Within DFT (PBEsol), orthorhombic Cs2VI3F in Immm, #71 (+3% uniaxial strain along [010], other dimensions held) is found to have a lowest optical phonon at the zone centre (negative if imaginary) of 25.12 cm⁻¹. Within PET-OMat-S (machine-learned potential), L12 PtNi3 in Pm-3m, #221 (+2% biaxial strain in the (110) plane) (remark: without LO-TO splitting) is found to have a highest zone-center phonon frequency of 251 cm-1. tetragonal RuPt4 in I4/m, #87 was studied in DFT (PBEsol), where its elastic constant C33 equals 428.0 GPa, its elastic constant C44 equals 147.7 GPa, its Poisson's ratio (Hill average) equals 0.321, its longitudinal speed of sound in a polycrystal equals 4.825 km/s, its transverse speed of sound in a polycrystal equals 2.478 km/s and its elastic Debye temperature equals 337.6 K. trigonal Pd2AuSn2 in P-3m1, #164 was studied in r2SCAN meta-GGA, where its density equals 10.88 g/cm³, its mean distance to the nearest neighbour equals 2.743 Å, its lattice constant a equals 4.550 Å, its lattice constant c equals 5.510 Å and its mean distance from the Au site to its 6 nearest neighbours equals 2.809 Å. TaMoCN in Pmn21 was studied in DFT (PBEsol), where its bulk modulus equals 359 GPa. Within HSE06 hybrid DFT, orthorhombic Cu2HgPbS2Se2 in Fmm2, #42 is found to have a formation energy of -0.28 eV/atom. Within r2SCAN meta-GGA, CaGe in Cmcm (+1.5% biaxial strain in the (001) plane) is found to have a longest distance from Ge to its first shell of neighbours of 2.586 Å and a strain normal to the (001) plane of -0.759 %. Within r2SCAN meta-GGA, hexagonal Mg5ZnO6 in P-6m2, #187 (+2% biaxial strain in the (11-20) plane) is found to have an energy relative to the unstrained cell of 4.896 meV/atom and a mean in-plane stress, positive in tension of 3.918 GPa. Within GW (G0W0 from PBE), CsYHgBr6 in P312 (at 1 GPa) is found to have a computed band gap of 3.67 eV. Experiment gives B (R-3m) at ambient pressure a volume of 7.32 Å³/atom (diffraction). Within DFT-LDA, alpha-B in R-3m (at 5 GPa) is found to have a volume of 6.9 Å³/atom. Within EAM (force field), orthorhombic PdNi2 in Fmmm, #69 is found to have a highest zone-centre vibration of the computed cell of 273.1 cm⁻¹. Within optB88-vdW, hexagonal WAl in P6_3/mmc, #194 is found to have a density of states within about 0.2 eV of the Fermi level of 0.604 states/eV per atom and a mean Fermi velocity of 6.165 10⁵ m/s. Within r2SCAN meta-GGA, rhombohedral Mg2Cd2ZnTe5 in R3m, #160 (remark: without LO-TO splitting) is found to have a highest zone-center phonon frequency of 279 cm-1. Within PET-MAD-S 1.6 (machine-learned potential), monoclinic Ti2VMoC4 in P2/m, #10 (remark: without LO-TO splitting) is found to have a highest zone-center phonon frequency of 711 cm-1. In the lab, PdSi (Pnma) shows a = 5.65, b = 3.4, c = 6.15 Å (powder, X-ray diffraction, on the paper's own axes) and a density of 7.69 g/cm³. MnP-type PdSi was studied in r2SCAN meta-GGA, where its lattice constant a equals 5.569 Å, its lattice constant b equals 3.454 Å, its lattice constant c equals 6.139 Å, its density equals 7.565 g/cm³, its mean distance to the nearest neighbour equals 2.437 Å and its shortest distance from Si to its first shell of neighbours equals 2.437 Å. cubic MgZr3O in Pm-3m, #221 was studied in PBEsol+U, where its volume equals 17.8 Å³/atom. monoclinic PbZnSeTe in Cc, #9 was studied in DFT (PBEsol), where its lowest optical phonon at the zone centre (negative if imaginary) equals 29.65 cm⁻¹. Within HSE06 hybrid DFT, orthorhombic Au2Al in Cmc2_1, #36 (remark: doubtful: it relaxed to a cell whose proportions differ from the given one's by over 8%) is found to have a volume of 17.1 Å³/atom. Within GAM, rhombohedral Zr3N2 in R-3c, #167 is found to have a density of states within about 0.2 eV of the Fermi level of 0.429 states/eV per atom. monoclinic Zn4SSeTe2 in Cm, #8 (-3% uniaxial strain along [010]) was studied in Stillinger-Weber (force field), where its lowest optical phonon at the zone centre (negative if imaginary) equals 77.52 cm⁻¹. cubic Ca4H3F5 in P-43m, #215 was studied in HSE06 hybrid DFT (remark: doubtful: it includes the strain energy of another functional's geometry), where its energy of mixing from CaF2 and CaH2 in the Fm-3m structure equals 7.930 meV/atom. As measured, unstrained CuInS2 (tetragonal, I-42d) has a band gap of 1.5 eV (direct). CuAu-ordered CuInS2 (+0.5% biaxial strain in the (001) plane) was studied in r2SCAN+D3(BJ), where its computed band gap equals 0.36 eV. monoclinic SnHg2TeSSe in P2_1, #4 was studied in WC, where its mean electron effective mass equals 0.37 m_e. Within HSE06 hybrid DFT, cubic LiNbRhTl in F-43m, #216 is found to have a computed band gap of 1.30 eV. Within HSE06 hybrid DFT, orthorhombic Nb5Mo in Cmmm, #65 is found to have a volume of 17.4 Å³/atom. Ca2Ga3Al in Cm was studied in DFT (PBEsol), where its elastic Debye temperature equals 354.9 K. Within DFT (PBEsol), double perovskite Ba2InTaO6 is found to have a volume of 14.1 Å³/atom. Pd3Si2 in P-3m1 was studied in DFT (PBEsol), where its lowest optical phonon at the zone centre (negative if imaginary) equals 98.62 cm⁻¹. Within DFT (PBEsol), tetragonal MgAg2SiTe4 in I-42m, #121 (-2% biaxial strain in the (100) plane) is found to have an energy relative to the unstrained cell of 3.152 meV/atom and a mean in-plane stress, positive in tension of -0.828 GPa. Within r2SCAN meta-GGA, rhombohedral K3PS3 in R3m, #160 is found to have a formation energy of -1.11 eV/atom. Within PET-OMAD-S (machine-learned potential), tetragonal ordered ScSb0.5As0.5 in P4/mmm, #123 is found to have a volume of 22.2 Å³/atom. cubic HfVF6 in Fm-3m, #225 was studied in HSE06 hybrid DFT (remark: without LO-TO splitting), where its highest zone-center phonon frequency equals 661 cm-1.